compound, symmetry, system, method, remark, calculated band gap [eV], expt.
TaNbP2, Pmm2, -1.5% biaxial strain in the (010) plane, optPBE-vdW, -, 0.0, -
NbTaAl2O8, Immm, -, HSE06 hybrid DFT, -, 3.1, -
V2ZrHfGe2, I4mm, -, r²SCAN+SOC, -, 0.0, -
TaNb2W3C3, P3m1, -, HSEsol, -, 0.0, -
Re3S3SeTe2, Cm, -, HSE06+D3(BJ), -, 0.5, -
CaLaAsTe, R3m, -, MVS, -, 1.3, -
ReTi2V9, Cmmm, ε_biax = +1% in the (010) plane, HSE03, -, 0.0, -
LiSi2P3, Imm2, +0.75% shear strain between [001] and [100], GGA-PBEsol, doubtful: the gap is so narrow that the bands may be crossed or inverted, 0.1, -
LiGaSe2, I-42d, -, evGW0@r²SCAN, -, 3.9, "band gap = 3.4 eV (powder, optical band gap)"
hexagonal FeGe, P6/mmm, -, WC, -, 0.0, "band gap = 0 eV (hexagonal kagome (CoSn type), metallic, no gap)"
HfHgF6, R-3, -, WC, -, 3.7, -
BiLi3S4, I-42m, -, TM, -, 1.3, -
As4Se5, P21/m, external pressure of 1.5 GPa, M11-L, -, 1.5, -
Ti5W, R32, lattice fixed to that of WAl5, HSE06 hybrid DFT, -, 0.0, -
In3BP4, Amm2, lattice fixed to that of Ga3BP4, HSE06 hybrid DFT, -, 0.7, -
CdBePo2, Pmn21, -, HSE06 hybrid DFT, -, 0.9, -
In2Au2MgSr, P-3m1, -, HSE06 hybrid DFT, -, 0.0, -
Pt2NaSe3, R-3m, -, GW (G0W0@HSE06), -, 1.7, -
CdBe2S2Se, Cmc21, -, HSE06 hybrid DFT, -, 3.6, -
Te2Se, R3m, external pressure of 0.5 GPa, HSE06+D3(BJ), -, 0.7, -
Ca2Na2PAs, P4mm, -, GGA-PBEsol, -, 1.2, -
ZnCd3Se4, R3m, -, HSE06 hybrid DFT, -, 1.6, -
SrCa2P2, P-3m1, -, PBE0, -, 3.0, -
Sr2Hf3O8, C2/m, at 3 GPa, HSE06 hybrid DFT, -, 6.0, -